Within HSE06, MgZn$_2$Mo$_2$O$_9$ (P2$_1$/m, #11) is found to have a calculated smallest direct band-gap energy E$_g$,dir of 5.03 eV and a calculated fundamental gap including spin–orbit effects of 5.03 eV.
Mg$_4$N$_2$S (R$\bar{3}$m, #166) was studied in HSE06, where its calculated smallest direct band-gap energy E$_g$,dir equals 1.66 eV.
Within r²SCAN0, Sr$_2$ZrO$_4$ (Pbca, #61) is found to have a calculated smallest direct band-gap energy E$_g$,dir of 6.48 eV and a calculated density of 5.15 g/cm^3.
Within HSE06, PbO (P4/nmm) is found to have a calculated smallest direct band-gap energy E$_g$,dir of 2.81 eV, a calculated density of 8.30 g/cm^3 and an energy above the lowest-energy combination of other phases of -172 meV/atom. Experimentally, it has a smallest direct gap of 2.84 eV (300 K, optical absorption) and a density of 9.35 g/cm³ (red, tetragonal (litharge), 303 K, X-ray).